ottemannite Sn2S3 (space group Pnma)
functional: BLYP
remark: it relaxed far from the starting structure
volume: 39.5 A^3/atom
observed: volume 23.28 Å³/atom (diffraction)

BaGa4Se7 (BGSe) (space group Pc)
functional: SCAN
volume: 26.8 A^3/atom
observed: volume 26.01 Å³/atom (93 K, diffraction)